| crystal | space group | system | method | remark | bandgap calculated with G0W0 [eV] | observed |
|---|---|---|---|---|---|---|
| Hg1 Na2 Te2 | Ibam, No. 72 | - | G₀W₀@r2SCAN | - | 1.57 | - |
| Au2 Cd1 Ge1 S2 Se2 | C2, No. 5 | - | G₀W₀@r2SCAN | - | 2.79 | - |
| Mg1 Te1 | F-43m, No. 216 | - | G₀W₀@r2SCAN | - | 4.13 | band gap = 3.4 eV (zincblende, direct, low temperature) |
| CaSiO3 | P212121 | - | G₀W₀@r2SCAN | - | 8.07 | - |
| CdZn3S4 | P-43m | - | G₀W₀@r2SCAN | - | 3.26 | Cd0.25Zn0.75S (alloy, P63mc): band gap = 3.2 eV (film, optical absorption) |
| Ga1 Na1 O8 S2 | C2/m, No. 12 | - | G₀W₀@r2SCAN | - | 8.43 | - |
| Ba2 Mg1 O6 U1 | Fm-3m, No. 225 | - | G₀W₀@r2SCAN | - | 5.09 | - |
| Ba1 Ge1 S3 | P2<sub>1</sub>/c, No. 14 | - | G₀W₀@r2SCAN | - | 4.03 | - |
| B2 In1 O6 Y1 | R-3, No. 148 | - | G₀W₀@r2SCAN | - | 6.83 | - |
| CdZn3Te4 | P-43m | - | G₀W₀@r2SCAN | - | 2.28 | - |
| anti-Ruddlesden-Popper Ca<sub>4</sub>Sb<sub>2</sub>O | I4/mmm, No. 139 | - | G₀W₀@r2SCAN | - | 2.13 | - |
| ordered Sn<sub>0.5</sub>Ge<sub>0.5</sub>Te | Pm, No. 6 | - | G₀W₀@r2SCAN | - | 0.28 | - |
| rock-salt PbPo | - | atoms: as cut, against: Si | G₀W₀@r2SCAN | - | 0.73 | - |
| C4 Ga4 Ge1 | P6<sub>3</sub>mc, No. 186 | - | G₀W₀@r2SCAN | - | 1.58 | - |
| pyrochlore Sc<sub>2</sub>Ge<sub>2</sub>O<sub>7</sub> | - | - | G₀W₀@r2SCAN | - | 6.44 | - |
| NaGaO2 | Pna21 | - | G₀W₀@r2SCAN | - | 5.83 | - |
| Al4 C4 Sn1 | P6<sub>3</sub>mc, No. 186 | - | G₀W₀@r2SCAN | - | 1.62 | - |
| F1 Nb2 Nd1 O6 | Imma, No. 74 | - | G₀W₀@r2SCAN | 4f levels left out | 4.15 | - |
| Ge1 In1 Te3 | P-31m, No. 162 | - | G₀W₀@r2SCAN | - | 0.88 | - |
| Cd1 Cs1 Ho1 Te3 | Cmcm, No. 63 | - | G₀W₀@r2SCAN | 4f levels left out | 2.89 | - |
| Cl1 Cs2 H1 O1 | P2<sub>1</sub>/m, No. 11 | - | G₀W₀@r2SCAN | - | 6.96 | - |
| K3NaW2O8 | C2/c | - | G₀W₀@r2SCAN | - | 7.82 | - |
| As1 S1 Se2 | P1, No. 1 | - | G₀W₀@r2SCAN | - | 1.03 | - |
| Ge1 O3 Sr1 | P2<sub>1</sub>/c, No. 14 | - | G₀W₀@r2SCAN | - | 6.25 | Ge1 O3 Sr1 (cubic perovskite, Pm-3m): band gap = 2.7 eV |
| PbFCl-type LaSF | - | atoms: as cut | G₀W₀@r2SCAN | - | 3.03 | band gap = 2.71 eV (powder, diffuse reflectance) |
| cassiterite (SnO<sub>2</sub>) | - | - | G₀W₀@r2SCAN | - | 3.41 | band gap = 3.6 eV (n-type) |
| Ga1 O3 Sc1 | C2/m, No. 12 | - | G₀W₀@r2SCAN | - | 6.05 | - |
| As2O3 | P21 | - | G₀W₀@r2SCAN | - | 5.68 | As2O3 (phase not stated): band gap = 4.0 eV |
| As1 Sb3 Te6 | Pmc2<sub>1</sub>, No. 26 | - | G₀W₀@r2SCAN | - | 0.64 | - |
| S2 Sn1 | I-42d, No. 122 | - | G₀W₀@r2SCAN | - | 3.17 | S2 Sn1 (P-3m1): band gap = 2.34 eV (indirect absorption edge at 5-300 K) |
| La3 O6 Y1 | R-3, No. 148 | - | G₀W₀@r2SCAN | - | 6.13 | - |
| ZnAlON | Pmc21 | - | G₀W₀@r2SCAN | - | 4.08 | - |